1. CuO (Fm-3m): vdW-DF3-opt2 νH 0.412, aggregate compressional wave velocity VP 5.893 km s⁻¹, polycrystalline transverse sound velocity 2.276 km s⁻¹, Debye temperature ΘD from the average sound velocity 365.4 K [measured: CuO (C2/c): Poisson's ratio 0.31 (polycrystal, measured elastic data extrapolated to full density), Debye temperature 390 K (calorimetric, low-temperature heat capacity)]
2. Rb₂KCoH₆ (Fm3̄m): GGA-PBEsol νH 0.233, aggregate compressional wave velocity VP 3.931 km s⁻¹, polycrystalline transverse sound velocity 2.320 km s⁻¹, Debye temperature ΘD from the average sound velocity 315.6 K
3. antifluorite beryllium carbide: HSE νH 0.080, aggregate compressional wave velocity VP 14.75 km s⁻¹, polycrystalline transverse sound velocity 9.965 km s⁻¹, Debye temperature ΘD from the average sound velocity 1721 K [measured: Poisson's ratio 0.1]
4. Pb₆HfO₈ (Fm3̄m): SevenNet-0 (machine-learned potential) νH 0.323, aggregate compressional wave velocity VP 3.649 km s⁻¹, polycrystalline transverse sound velocity 1.865 km s⁻¹, Debye temperature ΘD from the average sound velocity 234.8 K